Calculated properties

1. hexagonal Cs1 S4 Tl1 Y2 in #187: rVV10+SOC (remark: without LO-TO splitting) highest-frequency Γ mode without LO–TO splitting 299 cm^-1
2. hexagonal As2 Be3 in #194: GGA-PBEsol (remark: without LO-TO splitting) highest-frequency Γ mode without LO–TO splitting 648 cm^-1
3. trigonal Mn1 Te2 in #164, on the lattice of VTe2: DFT-LDA (remark: without LO-TO splitting) highest-frequency Γ mode without LO–TO splitting 256 cm^-1 [experiment: unstrained Mn1 Te2 (Pa-3): highest zone-centre phonon 183 cm⁻¹ (single crystal, polarised Raman scattering)]
4. cubic Ag1 Co1 P1 in #216: GGA-PBEsol (remark: without LO-TO splitting) highest-frequency Γ mode without LO–TO splitting 304 cm^-1
5. hexagonal Cr1 Ni1 P1 in #189: SevenNet-0 (machine-learned potential) (remark: without LO-TO splitting) highest-frequency Γ mode without LO–TO splitting 359 cm^-1
6. tetragonal Pd1 Ta4 in #139: HSE12s (remark: without LO-TO splitting) highest-frequency Γ mode without LO–TO splitting 191 cm^-1
7. Ca3Se2Te in P-3m1: HSE (remark: without LO-TO splitting) highest-frequency Γ mode without LO–TO splitting 246 cm^-1
8. hexagonal Cu3 N1 in #182: MACE-MPA-0 (machine-learned potential) (remark: without LO-TO splitting) highest-frequency Γ mode without LO–TO splitting 485 cm^-1 [experiment: Cu3 N1 (cubic anti-ReO3, Pm-3m): highest zone-centre phonon 629.1 cm⁻¹ (film, FTIR reflectivity and transmissivity)]
9. monoclinic Bi1 Ru1 Se1 in #14: r²SCAN (remark: without LO-TO splitting) highest-frequency Γ mode without LO–TO splitting 272 cm^-1
10. Sb2S2Te in R-3m: PBEsol+D3 (remark: without LO-TO splitting) highest-frequency Γ mode without LO–TO splitting 266 cm^-1
11. tetragonal Mg1 N1 S1 Sc1 in #123: DFT-LDA (remark: without LO-TO splitting) highest-frequency Γ mode without LO–TO splitting 480 cm^-1
12. Be2MgCdSe4 in I-4: GGA-PBEsol (remark: without LO-TO splitting) highest-frequency Γ mode without LO–TO splitting 506 cm^-1
13. cubic Bi1 Ru1 Ta1 in #216: GGA-PBEsol (remark: without LO-TO splitting) highest-frequency Γ mode without LO–TO splitting 213 cm^-1
14. orthorhombic Pd1 Y1 in #63, -1.2% uniaxial strain along [010]: MACE-MPA-0 (machine-learned potential) (remark: without LO-TO splitting) highest-frequency Γ mode without LO–TO splitting 150 cm^-1
15. monoclinic Ag2 Li1 O6 Pd3 in #10: SevenNet-0 (machine-learned potential) (remark: without LO-TO splitting) highest-frequency Γ mode without LO–TO splitting 502 cm^-1
16. hexagonal Ca1 I1 N1 Sr1 in #186: r²SCAN (remark: without LO-TO splitting) highest-frequency Γ mode without LO–TO splitting 444 cm^-1
17. orthorhombic Ta1 W3 in #71, +1% biaxial strain in the (001) plane: GGA-PBEsol (remark: without LO-TO splitting) highest-frequency Γ mode without LO–TO splitting 213 cm^-1
18. CdI2-type HfSe₂: rev-vdW-DF2 (remark: without LO-TO splitting) highest-frequency Γ mode without LO–TO splitting 214 cm^-1
19. delta-AuSn in #194: PET-OMat-S (machine-learned potential) (remark: without LO-TO splitting) highest-frequency Γ mode without LO–TO splitting 153 cm^-1
20. tetragonal Al2 As7 Ga2 In3 in #119: r²SCAN (remark: without LO-TO splitting) highest-frequency Γ mode without LO–TO splitting 372 cm^-1
21. orthorhombic Ag2 S3 Sb1 in #44: r²SCAN (remark: without LO-TO splitting) highest-frequency Γ mode without LO–TO splitting 330 cm^-1
22. Ba2Au4ZnGaIn2 in C222, +2% biaxial strain in the (001) plane: GGA-PBEsol (remark: without LO-TO splitting) highest-frequency Γ mode without LO–TO splitting 156 cm^-1
23. orthorhombic Al3 As2 Ga1 P2 in #38, at 2 GPa: r²SCAN (remark: without LO-TO splitting) highest-frequency Γ mode without LO–TO splitting 437 cm^-1
24. monoclinic O8 Sc4 Ti1 in #12, -1.5% biaxial strain in the (010) plane: GGA-PBEsol (remark: without LO-TO splitting) highest-frequency Γ mode without LO–TO splitting 712 cm^-1
25. trigonal ordered ReS₁.₂₅Se₀.₇₅ in #156, on the lattice of W4S5Se3: rVV10 (remark: without LO-TO splitting) highest-frequency Γ mode without LO–TO splitting 346 cm^-1
26. orthorhombic N2 O3 Si3 in #63: MACE-MPA-0 (machine-learned potential) (remark: without LO-TO splitting) highest-frequency Γ mode without LO–TO splitting 912 cm^-1
27. Nb2MoPt in Fm-3m: DFT-LDA (remark: without LO-TO splitting) highest-frequency Γ mode without LO–TO splitting 206 cm^-1
28. rhombohedral Se1 Sn3 Te5 in #146: rVV10 (remark: without LO-TO splitting) highest-frequency Γ mode without LO–TO splitting 138 cm^-1
29. tetragonal Pd1 Sb3 Ti2 in #115: MACE-MPA-0 (machine-learned potential) (remark: without LO-TO splitting) highest-frequency Γ mode without LO–TO splitting 198 cm^-1
30. rhombohedral C7 Si2 Ti3 W2 in #160: SevenNet-l3i5 (machine-learned potential) (remark: without LO-TO splitting) highest-frequency Γ mode without LO–TO splitting 811 cm^-1
31. Mg6AuZn in I4/mmm: PET-OMat-S (machine-learned potential) (remark: without LO-TO splitting) highest-frequency Γ mode without LO–TO splitting 235 cm^-1
32. monoclinic Al1 Cd1 N3 Si1 in #4, +3% biaxial strain in the (100) plane: SevenNet-0 (machine-learned potential) (remark: without LO-TO splitting) highest-frequency Γ mode without LO–TO splitting 819 cm^-1